Calculated properties

## calcium zinc oxide (CaZn3O4) [P1], P1 atomic arrangement with 42% mixed pairs
SevenNet-l3i5 (machine-learned potential) results
atomic volume: 14 Å³ per atom

## Sc-Ni-Hg compound Sc3Ni2Hg [P4/mmm]
MS1 results
atomic volume: 18 Å³ per atom

## nickel sulfide (Ni3S) [C2/m]
r2SCAN meta-GGA results
atomic volume: 12 Å³ per atom

## SnPt2S3Se3 [P3m1], -0.8% biaxial strain in the (0001) plane
rVV10 results
atomic volume: 22 Å³ per atom

## Ti-V-W-Co compound TiVWCo9 [R3m], (11-20) biaxial strain, ε = -3.6%
PET-OMat-S (machine-learned potential) results
atomic volume: 11 Å³ per atom

## Zr-Mn-Pd compound ZrMnPd6 [P4/mmm]
r2SCAN meta-GGA results
atomic volume: 15 Å³ per atom

## SnZn3Se3Te [R3m]
GGA-PBEsol results
atomic volume: 27 Å³ per atom

## GaAl7P2As6 [Pm], (100) biaxial strain, ε = +2%
GFN1-xTB (tight binding) results
atomic volume: 22 Å³ per atom

## L10 NiFe [P4/mmm], +1.5% uniaxial strain along [100]
GGA-PBEsol results
remark: not the ground state
atomic volume: 11 Å³ per atom
experiment: unstrained NiFe (P4/mmm): volume 11.49 Å³/atom (diffraction)

## barium lanthanum yttrium carbide (Ba8LaYC10) [P4]
GGA-PBEsol results
atomic volume: 22 Å³ per atom

## Zr2N2BrI [Pmm2]
rev-vdW-DF2 results
atomic volume: 23 Å³ per atom

## Sn9Si2C [P3m1]
r2SCAN meta-GGA results
atomic volume: 29 Å³ per atom

## Pb4Sn2S3Se3 [Cm]
HSE06 hybrid DFT results
atomic volume: 28 Å³ per atom

## Pb4Hf3RuO12 [P4/mmm]
SevenNet-0 (machine-learned potential) results
atomic volume: 14 Å³ per atom

## ordered Ga0.6Al0.4As [I-4m2], (001) biaxial strain, ε = +2%
GFN1-xTB (tight binding) results
atomic volume: 23 Å³ per atom

## lutetium zirconium titanium germanide (LuZr4TiGe4) [P4/m]
GGA-PBEsol results
atomic volume: 19 Å³ per atom